Simulation summary

We ran DFT-r2SCAN on Au2CuInBi [P3m1] and found that its formation energy is 0.00 eV per atom. We ran PET-OMAD-S (machine-learned potential) on B4 MgS (B4-type starting model) and found that its volume is 22.5 Å³ per atom. Experiment gives MgS (Fm-3m) a volume of 17.61 Å³/atom (diffraction). We ran DFT-r2SCAN on monoclinic MgPb4S3Se2 [Cm] and found that its shortest distance from S to its first shell of neighbours is 2.625 Å and its longest distance from S to its first shell of neighbours is 3.149 Å. When trigonal WHfSe4 [P3m1] is calculated with rSCAN (remark: doubtful: it includes the strain energy of another functional's geometry), the formation energy is -0.86 eV per atom. We ran SevenNet-0 (machine-learned potential) on tetragonal ZrCoNiSi2 [I-4m2] and found that its shear modulus (Hill average) is 48.74 GPa, its Young's modulus (Hill average) is 133.5 GPa, its elastic constant C11 is 214.2 GPa, its elastic constant C12 is 131.9 GPa, its elastic constant C13 is 149.2 GPa and its elastic constant C33 is 261.6 GPa. We ran MACE-MPA-0 (machine-learned potential) on orthorhombic LuGaAlN3 [Imm2] and found that its lowest optical phonon at the zone centre (negative if imaginary) is -193.1 cm⁻¹. We ran PBE+D3(BJ) on tetragonal ZnSn3O4 [P4mm] (under an applied pressure of 3 GPa) and found that its change in volume is -7.825 %. When rhombohedral NaTiNBr [R3m] (-1.5% isotropic strain within the (0001) plane) is calculated with optB86b-vdW, the volume is 15.7 Å³ per atom. We ran GFN1-xTB (tight binding) on WMoS2Se2 [P3m1] (+1% biaxial strain in the (0001) plane) and found that its energy relative to the unstrained cell is 2.173 meV/atom and its mean in-plane stress, positive in tension is 1.872 GPa. When tetragonal Sr3ZrRhO7 [I4mm] is calculated with DFT-r2SCAN, the density of states within about 0.4 eV of the Fermi level is 0.278 states/eV per atom, the spin polarisation near the Fermi level is -66.22 % and the largest spin moment on one atom is 0.621 μB. We ran DFT-PBEsol on CsCl-type AgF (+2% biaxial (001) strain at constant perpendicular cell length) (remark: without LO-TO splitting) and found that its highest zone-center phonon frequency is 131 cm⁻¹. Experimentally, unstrained AgF (NaCl structure, Fm-3m) has a zone-centre TO phonon of 5.1 THz, or 170 cm⁻¹. When orthorhombic CuZnS2 [Pmc21] (-2.25% strain along [100], no Poisson relaxation) is calculated with DFT-PBE, the mean distance to the nearest neighbour is 2.274 Å, the shortest distance from S to its first shell of neighbours is 2.259 Å and the longest distance from S to its first shell of neighbours is 2.336 Å.